Crystal  Space group  Theory  Bulk modulus [GPa]  experimental value
tetragonal Al4Au3Rb  P4/mmm  r2SCAN  23  -
monoclinic Pd7Sc3Si4  C2/m  r2SCAN  153  -
monoclinic Bi4AuRh  P21/c  r²SCAN+rVV10  84  -
tetragonal CuSr2N2  I4/mmm  r2SCAN  75  -
orthorhombic GaNi2Dy  Pnma  r2SCAN  117  -
Hf3CuSi3  C2/m  r2SCAN  163  -
hexagonal Co6Si2B  P-62m  r2SCAN  230  -
V2C  P-3m1  r2SCAN  236  -
CaSO4  P6222  r²SCAN+rVV10  69  CaSO4 (anhydrite, Cmcm): bulk modulus 56.1 GPa (isotropic polycrystal average)
tetragonal Th2N2Te  I4/mmm  r2SCAN  84  -
tetragonal CdCaF4  I41/amd  r²SCAN+rVV10  105  -
antiperovskite SnBa3O  Pm-3m  r²SCAN+rVV10  43  -
Cu2ZnSiSe2S2  Pmn21  r2SCAN  78  -
rocksalt neodymium monoantimonide  -  r²SCAN+rVV10  62  -
tetragonal In8CoCa2  P4/mmm  r2SCAN  52  -
tetragonal BiTi2  I4/mmm  r²SCAN+rVV10  86  -
brannerite-type ZnV2O6  C2/m  r²SCAN+U  62  bulk modulus 129 GPa (monoclinic ambient phase, 300 K, high-pressure synchrotron powder XRD)
cubic SnCu6O8  Fm-3m  r²SCAN+U  149  -
monoclinic Gd5S7  C2/m  r²SCAN+rVV10  81  -
monoclinic BiCa2F  P21/c  r2SCAN  42  -
MgMnTe2  P-4m2  r2SCAN  39  -
hcp dysprosium  -  r2SCAN  42  bulk modulus 40.5 GPa (α, 298 K)
orthorhombic PtSr2As2  Immm  r2SCAN  62  -
BaSe2S  P21  r2SCAN  35  -
tetragonal Au3RhHf2  P4mm  r2SCAN  180  -
rhombohedral calcium tellurite  R-3  r2SCAN  51  -
rhombohedral ZnY4S3  R-3m  r2SCAN  84  -
KCu4S3  P4/mmm  r2SCAN  53  -
Tm2RuSn2  C2/m  r²SCAN+rVV10  94  -
orthorhombic NbSi  Pnma  r2SCAN  197  -
dolomite-type MgSnB2O6  -  r²SCAN+rVV10  159  -
rhombohedral BiSmTe3  R3m  r²SCAN+D4  26  -